At the LDA level, ZrTi3O8 [C2/m] (-2% biaxial strain in the (001) plane) shows a V/N of 10.5 Å3/atom.

At the PET-OMat-S+D3(BJ) (machine-learned potential) level, Ga1 In5 P6 [#115] (under uniaxial strain of -1% in the [001] direction) shows a V/N of 24.5 Å3/atom.

At the non-SCC DFTB (tight binding) level, α-cristobalite silicon dioxide (under uniaxial strain of -1% in the [001] direction) shows a V/N of 13.4 Å3/atom. Measurements on unstrained SiO2 (P41212) find a volume of 14.35 Å³/atom (diffraction).

At the rev-vdW-DF2 level, NiBrI [R3m] (+1% biaxial strain in the (0001) plane) shows a V/N of 25.8 Å3/atom.

At the PBEsol level, Ni1 Ti2 Zn1 [#123] shows a V/N of 14.0 Å3/atom.

At the PBE level, ordered Sc₀.₇₅In₀.₂₅N [#166] (under uniaxial strain of +1.2% in the [11̄00] direction) shows a V/N of 11.9 Å3/atom.

At the PET-MAD-S 1.6 (machine-learned potential) level, ferroelectric orthorhombic hafnia shows a V/N of 11.1 Å3/atom. Experiment gives HfO2 (P21/c) a volume of 11.53 Å³/atom (diffraction).

At the r²SCAN level, Cd4 S2 Se1 Te1 [#8] shows a V/N of 28.6 Å3/atom.

At the CHGNet 0.3.0 (machine-learned potential) level, titanium monocarbide [#186] shows a V/N of 12.0 Å3/atom. In the lab, TiC (Fm-3m) shows a volume of 10.13 Å³/atom (diffraction).

At the PBEsol level, Ga1 In1 Mg1 O4 [#160] (+3% equibiaxial strain in (0001)) shows a V/N of 12.1 Å3/atom.

At the RPBE level, Ti1 W1 [#221] (under uniaxial strain of -2.4% in the [111] direction) shows a V/N of 16.3 Å3/atom.

At the r²SCAN+D3(BJ) level, Bi2Sb4SeTe8 [Cm] (+4.5% biaxial strain in the (100) plane) shows a V/N of 34.2 Å3/atom.

At the PBEsol level, AgRu [Pmmn] shows a V/N of 14.9 Å3/atom.

According to PBEsol, Ge1 Hf2 O8 Si1 [#82] has a V/N of 10.0 Å3/atom.

At the PBEsol level, CrB-type CaSi [Cmcm] (-1% uniaxial strain along [010]) shows a V/N of 22.9 Å3/atom. In experiments on unstrained CaSi (Cmcm), the volume is 24.22 Å³/atom (diffraction).

At the r²SCAN level, C1 Ge1 Se1 Sn1 [#160] (external pressure of 2 GPa) shows a V/N of 18.8 Å3/atom.

According to PET-OMAD-S (machine-learned potential), monoclinic barium bismuthate [#12] (under uniaxial strain of +0.5% in the [010] direction) has a V/N of 16.4 Å3/atom. As measured, unstrained BaBiO3 (C2/m) has a volume of 16.51 Å³/atom (diffraction).

At the PET-OMAD-S (machine-learned potential) level, ordered Hf₀.₅Zr₀.₅Se₂ [#115] (external pressure of 1 GPa) shows a V/N of 22.9 Å3/atom.

At the PBE level, Al1 Co1 Ir1 Ti1 [#47] (-1% equibiaxial strain in (010)) shows a V/N of 13.4 Å3/atom.

According to r²SCAN, B1 hafnium mononitride has a V/N of 11.5 Å3/atom. Experiment gives it a volume of 11.53 Å³/atom (diffraction).

At the SCAN level, Pt [Fm-3m] shows a V/N of 14.8 Å3/atom. Measurements on it find a volume of 15.09 Å³/atom (diffraction).

According to PET-MAD-S 1.6 (machine-learned potential), C3 Ti2 Zr1 [#139] has a V/N of 11.3 Å3/atom.

According to r²SCAN, Hf1 O8 Ti2 Zr1 [#35] has a V/N of 11.5 Å3/atom.

According to PBE, MnP-type platinum silicide (+2% equibiaxial strain in (001)) has a V/N of 15.7 Å3/atom. Measurements on unstrained PtSi (Pnma) find a volume of 14.95 Å³/atom (diffraction).